First-principles data

Q: What does HSE03 give for PtAgCu3 (R3m)?
A: The electronic DOS in a window of about ±0.2 eV centered on the Fermi energy is 0.278 states/eV per atom.

Task: estimate the PBEsol result for Ag3C3N3Te2S (Cm) (remark: doubtful: it relaxed to a cell whose proportions differ from the given one's by over 8%).
Answer: ε_s 5.9

Task: estimate the rVV10+SOC result for TaVMoS6 (P3m1).
Answer: theoretical energy gap 0.00 eV

Q: What does HSE06 give for AgLaOSe (P4/nmm)?
A: The lowest zone-centre optic mode frequency (negative when imaginary) is 43.75 cm-1.

Q: What does PBEsol give for RbCdAsBr3Cl3 (P1)?
A: The ε_s is 13.1.

Q: What does PBEsol give for DyNaS2 (R-3m) ((11-20) in-plane biaxial strain of -2%)?
A: The unit-cell parameter c is 19.33 Å, the density is 4.853 g/cm^3, the mean nearest-neighbor separation is 2.716 Å, the shortest Dy–X distance (X in the first shell) is 2.683 Å, the longest center-to-vertex distance in the Dy coordination polyhedron is 2.712 Å and the lattice strain perpendicular to the (11-20) planes is 1.080 %.
Measurements on unstrained DyNaS2 (α-NaFeO2 type, R-3m) find a = 3.978, c = 19.92 Å (X-ray diffraction).

Task: estimate the MACE-MPA-0 (machine-learned potential) result for anticotunnite Li2O.
Answer: E_form -1.83 eV per atom
Measurements on Li2O (fluorite type, Fm-3m) find a formation enthalpy of -142.4 kcal/mol (298 K).

Task: estimate the PET-OMAD-S (machine-learned potential) result for CGaHfMo (P-3m1).
Answer: Voigt–Reuss–Hill shear modulus 97.19 GPa, E_VRH 242.7 GPa, elastic constant C11 279.1 GPa, elastic constant C12 97.81 GPa, elastic constant C13 110.7 GPa and elastic constant C33 251.4 GPa

Task: estimate the LDA result for BaAgAl2Si (Imm2).
Answer: electronic DOS in a window of about ±0.2 eV centered on the Fermi energy 0.264 states/eV per atom

Task: estimate the r2SCAN result for As2Ga2In2PSb (Pm).
Answer: E_form -0.33 eV per atom

Task: estimate the PET-MAD-S 1.6 (machine-learned potential) result for LuNaO2 (P63/mmc).
Answer: volume 13.2 Å^3/atom

Task: estimate the LDA+SOC result for CoNi2Pd (R3m).
Answer: magnetic moment per atom 0.83 μB/atom

Q: What does PBEsol give for TaRhNi (P63/mmc)?
A: The elastic constant C44 is 66.13 GPa, the free-carrier plasma energy averaged over all directions is 2.592 eV, the ab-plane unscreened plasma frequency is 2.726 eV, the unscreened plasma frequency along c is 2.301 eV, the direction-averaged ρλ is 32.65 10⁻¹⁶ Ω m² and the basal-plane ρλ is 30.71 10⁻¹⁶ Ω m².

Task: estimate the r2SCAN result for Cr3FeMo2 (R-3m) (under uniaxial strain of -3% in the [11-20] direction).
Answer: unit-cell edge length a 4.703 Å, unit-cell parameter c 11.98 Å, density 8.961 g/cm^3, mean nearest-neighbor separation 2.457 Å, shortest Mo–X distance (X in the first shell) 2.716 Å and longest center-to-vertex distance in the Mo coordination polyhedron 2.964 Å

Task: estimate the r2SCAN result for CuPS3 (P42/mnm) (at 2 GPa).
Answer: unit-cell edge length a 5.147 Å, unit-cell parameter c 14.94 Å, density 3.202 g/cm^3, mean nearest-neighbor separation 2.085 Å, shortest Cu–X distance (X in the first shell) 2.258 Å and longest center-to-vertex distance in the Cu coordination polyhedron 2.258 Å
Measurements on CuPS3 (P42/mnm) at ambient pressure find a = 5.256, c = 15.066 Å (X-ray diffraction).

Q: What does SOGGA give for GaInS2Te2Zn (P1)?
A: The CBM effective mass is 0.13 mₑ.

Task: estimate the r2SCAN result for GaO (Imm2) (+1% uniaxial strain along [010]).
Answer: volume 15.4 Å^3/atom

Task: estimate the SCAN result for BaScSe2 (R-3m).
Answer: volume 26.8 Å^3/atom

Q: What does HSE06 give for MgAg2SiTe4 (I-42m)?
A: The theoretical minimum direct band gap is 1.396 eV.

Q: What does PBEsol give for FeHfNiSi2 (I-4m2)?
A: The electronic DOS in a window of about ±0.2 eV centered on the Fermi energy is 0.577 states/eV per atom.

Q: What does r2SCAN give for Al3As2In2Sb3 (Imm2) (constrained to the In2Ga3As2Sb3 lattice)?
A: The theoretical minimum direct band gap is 0.999 eV.

Q: What does OFR2 give for Cu4ZnZr (F-43m)?
A: The electronic DOS in a window of about ±0.2 eV centered on the Fermi energy is 0.262 states/eV per atom.

Task: estimate the TM result for GeLaPRu2 (I4mm).
Answer: electronic DOS in a window of about ±0.2 eV centered on the Fermi energy 0.439 states/eV per atom

Q: What does r2SCAN give for As3B2Ga (P3m1) (constrained to the GaB2P3 lattice) (remark: without LO-TO splitting)?
A: The maximum zone-center phonon frequency (no LO-TO splitting) is 768 cm-1.